KAg2SbSe4 in I-42m (+0.5% biaxial strain in the (100) plane) was studied in PBEsol, where its cell volume per atom equals 28.2 Å3/atom.
Within OFR2, LiTi2As3 in P-4m2 is found to have a calculated electronic band gap of 0.00 eV.
Ti3NbAl4 in C2/m was studied in PET-OMAD-S (machine-learned potential), where its B0 equals 113 GPa.
Cs2LiAlCl6 in No. 225 (at 1 gigapascals) was studied in HSE12s, where its calculated min. direct gap equals 5.630 eV.
Within DSH, NaKSeO4 in No. 82 is found to have a calculated min. direct gap of 9.521 eV.
Within SevenNet-l3i5+D3(BJ) (machine-learned potential), Ga4CO4 in No. 82 is found to have a cell volume per atom of 13.2 Å3/atom.
Nb10CoRh in No. 12 ((100) biaxial strain, ε = +1.5%) was studied in PBEsol, where its calculated electronic band gap equals 0.00 eV.
AlLa2 in P4/mmm (on the lattice of MgLa2) was studied in r²SCAN, where its mean density of states in a window of roughly ±0.2 eV centred on EF equals 1.096 states/eV per atom, its unscreened plasma energy averaged over polarisation directions equals 2.869 eV, its free-carrier plasma energy in the ab plane equals 3.106 eV, its ωp ∥ c equals 2.324 eV, its product of resistivity and electron mean free path, averaged over directions equals 21.49 10⁻¹⁶ Ω m² and its resistivity–mean free path product in the basal plane equals 18.59 10⁻¹⁶ Ω m².
Within PBEsol, TaV3S4Se4 in P3m1 is found to have a mean density of states in a window of roughly ±0.4 eV centred on EF of 0.509 states/eV per atom, a spin polarisation of the electronic states near the Fermi level of -21.52 % and a maximum spin magnetic moment on a single atom of 1.201 μ_B.
Within r²SCAN, pyrochlore Sc2Si2O7 in No. 227 (at 4 gigapascals) (remark: without LO-TO splitting) is found to have a highest Γ-point phonon frequency of 897 cm⁻¹.
Within HSE06, SrBeSbH in No. 156 (uniaxially strained by +1.5% along [0001]) is found to have a calculated min. direct gap of 2.769 eV, an energy relative to the unstrained structure of 0.955 meV per atom and a longitudinal stress in uniaxial tension (+) or compression (−) of 1.092 GPa.
Within PET-MAD-S 1.6 (machine-learned potential), Mg3BN3 in No. 194 ((0001) biaxial strain, ε = -0.75%) is found to have a cell volume per atom of 12.2 Å3/atom. Experimentally, unstrained Mg3BN3 (P63/mmc) has a volume of 12.46 Å³/atom (diffraction).
Within PET-OMat-S (machine-learned potential), Zr2TaNbGe2 in No. 71 ((001) biaxial strain, ε = +1.5%) is found to have a cell volume per atom of 19.2 Å3/atom.
half-Heusler MgCuSb in F-43m (on the lattice of MgRhSb) was studied in r²SCAN, where its mean density of states in a window of roughly ±0.2 eV centred on EF equals 0.101 states/eV per atom.
TiZnIn2 in No. 123 was studied in WC (remark: doubtful: differences from other cells or methods may come from unequal k-meshes, smearings or other settings; without LO-TO splitting), where its highest Γ-point phonon frequency equals 247 cm⁻¹.
Within HISS, CaAu2P in No. 8 is found to have a mean density of states in a window of roughly ±0.2 eV centred on EF of 0.352 states/eV per atom and an average band velocity magnitude at EF of 5.395 10⁵ m/s.
Cr2Mn in No. 63 ((010) biaxial strain, ε = -1.6%) was studied in PBEsol, where its mean density of states in a window of roughly ±0.2 eV centred on EF equals 1.213 states/eV per atom, its energy relative to the unstrained structure equals 8.601 meV per atom and its mean biaxial stress (tension positive) equals -8.063 GPa.
Within MACE-MPA-0 (machine-learned potential), CrCoPd2 in No. 123 is found to have a cell volume per atom of 14.0 Å3/atom.
Within r²SCAN, NaCuSe in No. 63 (remark: without LO-TO splitting) is found to have a highest Γ-point phonon frequency of 311 cm⁻¹.
In7P6Sb in No. 160 was studied in SevenNet-l3i5 (machine-learned potential), where its E_f equals -0.18 eV per atom.
CsLiMgS2 in No. 12 was studied in mTASK, where its calculated min. direct gap equals 6.059 eV.
Within SG4, RbKAuAs in P21/m (-1.5% biaxial strain in the (010) plane) (remark: doubtful) is found to have a direction-averaged optical dielectric constant of 7.113 and a n∞ (orientational average) of 2.667.
Within DD-r2SCANH, MgCdO2 in I-42d (at 12 GPa) is found to have a calculated electronic band gap of 4.05 eV.
Within SevenNet-0 (machine-learned potential), NaMgBN2 in No. 119 is found to have a GH of 11.14 GPa, an E_Hill of 31.81 GPa, a C11 of 78.92 GPa, a C12 of 75.55 GPa, a C13 of 57.77 GPa and a C33 of 120.1 GPa.